Q: What does DFT (r2SCAN) give for La3InS6 (space group Pnn2)?
A: The cell volume per atom is 24.4 Å³/atom.
When La3InS6 (P21212) is measured, the volume is 24.05 Å³/atom (diffraction).

Q: What does r²SCAN+rVV10 give for Ba6N3HI2 (space group P-3m1)?
A: The cell volume per atom is 28.6 Å³/atom.

Q: What does HSE06+D3 give for GaBr3 (space group P21/c)?
A: The cell volume per atom is 31.4 Å³/atom.
Experiment gives it a volume of 32.76 Å³/atom (diffraction).

Task: estimate the DFT (r2SCAN) result for KNi3Pb5 (space group P6/mmm).
Answer: cell volume per atom 25.8 Å³/atom

Q: What does r²SCAN+rVV10 give for α-mercury(II) chromate?
A: The cell volume per atom is 13.8 Å³/atom.

Q: What does DFT (r2SCAN) give for dilithium chromate (space group Cmcm)?
A: The cell volume per atom is 10.7 Å³/atom.
Experiment gives Li2CrO4 (R-3) a volume of 12.68 Å³/atom (diffraction).

Q: What does r²SCAN+rVV10 give for Nb2Cd (space group Fmmm)?
A: The cell volume per atom is 18.5 Å³/atom.

Q: What does r²SCAN+U give for Na2ZnBeF6 (space group Fm-3m)?
A: The cell volume per atom is 10.4 Å³/atom.

Q: What does r²SCAN+rVV10 give for Na2Ca3Al2F14 (space group I213)?
A: The cell volume per atom is 12.4 Å³/atom.
Experiment gives it a volume of 12.85 Å³/atom (diffraction).

Q: What does DFT (r2SCAN) give for tricalcium dinitride (space group C2/m)?
A: The cell volume per atom is 17.1 Å³/atom.

Task: estimate the r²SCAN+rVV10 result for PtCu7 (space group Fm-3m).
Answer: cell volume per atom 11.9 Å³/atom

Q: What does hybrid DFT (HSE06) give for LiGaGe2O6 (space group R3)?
A: The cell volume per atom is 9.3 Å³/atom.

Q: What does rev-vdW-DF2 give for tin dibromide (space group Pnma)?
A: The cell volume per atom is 30.6 Å³/atom.

Q: What does r²SCAN+rVV10 give for Mg2PI (space group R-3m)?
A: The cell volume per atom is 24.9 Å³/atom.

Q: What does DFT (r2SCAN) give for Li2Cd3SiSb4 (space group I-42m)?
A: The cell volume per atom is 27.4 Å³/atom.

Task: estimate the r²SCAN+rVV10 result for Cs2K2CdP2 (space group R-3m).
Answer: cell volume per atom 39.8 Å³/atom

Task: estimate the r²SCAN+rVV10 result for Ta3Au7Cd6 (space group P4/mmm) (non-spin-polarized).
Answer: cell volume per atom 18.3 Å³/atom

Task: estimate the DFT (r2SCAN) result for RaSeO4 (space group I41/a).
Answer: cell volume per atom 16.9 Å³/atom

Task: estimate the DFT (r2SCAN) result for Be3ZnPo4 (space group R3m).
Answer: cell volume per atom 26.9 Å³/atom

Q: What does DFT (r2SCAN) give for Ba2BiPtO6 (space group Fm-3m)?
A: The cell volume per atom is 15.1 Å³/atom.

Task: estimate the DFT (r2SCAN) result for Sr2H2Te (space group P-3m1).
Answer: cell volume per atom 25.5 Å³/atom

Q: What does DFT (r2SCAN) give for scandium orthotantalate (space group I-4m2)?
A: The cell volume per atom is 13.2 Å³/atom.

Task: estimate the DFT (r2SCAN) result for Ni3ZnGaSn (space group P-6m2).
Answer: cell volume per atom 14.9 Å³/atom

Q: What does DFT (r2SCAN) give for RhIr8Pt (space group P4/m)?
A: The cell volume per atom is 14.2 Å³/atom.